Calculated properties

HSE06 gives skutterudite CoAs3 (Im-3) a B_0 of 125 GPa. As measured, CoAs3 (Im-3) has a bulk modulus of 101 GPa (skutterudite).

r2SCAN0 predicts that hcp Tb (No. 194) has a B_0 of 43 GPa. As measured, it has a bulk modulus of 39.9 GPa.

PET-OMat, Reuss's bound at 300 K, on a structure that the potential relaxed and DFT didn't predicts that TmZn (No. 221) has a B_0 of 59 GPa. Measurements on it find a bulk modulus of 70.7 GPa (300 K).

optB88-vdW, Reuss's bound, as under hydrostatic pressure gives calcite CaCO3 (R-3c) a B_0 of 78 GPa. Experimentally, it has a bulk modulus of 76.8 GPa (calcite, isotropic polycrystal average).

revTPSS gives chalcopyrite CuGaTe2 (No. 122) a B_0 of 53 GPa. Experimentally, CuGaTe2 (I-42d) has a bulk modulus of 44 GPa (chalcopyrite).

AM05 predicts that rock-salt NaCl has a B_0 of 22 GPa. Experiment gives NaCl (Fm-3m) a bulk modulus of 24 GPa (rock salt).

LAK gives CsCl-type TlBr a B_0 of 24 GPa. When it is measured, the bulk modulus is 22.4 GPa (CsCl type, 300 K, adiabatic).

vdW-DF-cx predicts that Cs2HgCl4 (No. 62) has a B_0 of 10 GPa.

vdW-DF2 gives HgTe (No. 216) a B_0 of 26 GPa. When it is measured, the bulk modulus is 43 GPa (zincblende).

rVV10 gives ZrSiO4 (I41/amd) a B_0 of 208 GPa. Measurements on it find a bulk modulus of 230 GPa (zircon, tetragonal, earlier measurement).

PBEsol predicts that KPb2Cl5 (No. 14) (remark: it relaxed far from the starting structure) has a B_0 of 26 GPa.

B3LYP, Reuss's bound, as under hydrostatic pressure predicts that tetragonal zircon BiVO4 has a B_0 of 109 GPa. As measured, BiVO4 (C2/c) has a bulk modulus of 150 GPa.

HSEsol gives H-phase Ti2CS a B_0 of 211 GPa. Experiment gives Ti2CS (P63/mmc) a bulk modulus of 140 GPa (hexagonal MAX phase, polycrystal, 298 K, sound velocities).

rVV10 predicts that dolomite CaMg(CO3)2 (R-3) has a B_0 of 97 GPa. Experimentally, it has a bulk modulus of 94.9 GPa (dolomite, isotropic polycrystal average).

r2SCAN+D3 predicts that wolframite InTaO4 has a B_0 of 192 GPa. When it is measured, the bulk modulus is 179 GPa (powder, X-ray diffraction under pressure).

HSEsol predicts that L12 Cu3Au (No. 221) has a B_0 of 156 GPa. In the lab, it shows a bulk modulus of 152 GPa.

PBE0 predicts that matlockite-type SrClF (P4/nmm) has a B_0 of 50 GPa. When it is measured, the bulk modulus is 61 GPa.

SCAN predicts that fcc Cu has a B_0 of 159 GPa. When Cu (Fm-3m) is measured, the bulk modulus is 137 GPa.

LDA, Reuss's bound, as under hydrostatic pressure gives cubanite (CuFe2S3) (remark: it relaxed far from the starting structure) a B_0 of 108 GPa. In the lab, CuFe2S3 (Pnma) shows a bulk modulus of 64 GPa (orthorhombic cubanite, powder, 300 K, XRD volume compression).

RPBE predicts that W (No. 229) has a B_0 of 295 GPa. Experiment gives W (Im-3m) a bulk modulus of 323 GPa.

vdW-DF2 gives mullite-type Bi2Ga4O9 a B_0 of 82 GPa. Experimentally, it has a bulk modulus of 102 GPa (synchrotron powder XRD in diamond anvil cell).

rVV10 gives sursassite (Mn2Al3Si3O11(OH)3) a B_0 of 134 GPa.

r2SCAN gives rhombohedral BiFeO3 (No. 161) a B_0 of 109 GPa. As measured, it has a bulk modulus of 100 GPa (powder, synchrotron XRD in a diamond anvil cell at room temperature).

r2SCAN0 predicts that Ti3SiC2 MAX phase has a B_0 of 212 GPa. Measurements on it find a bulk modulus of 185.6 GPa.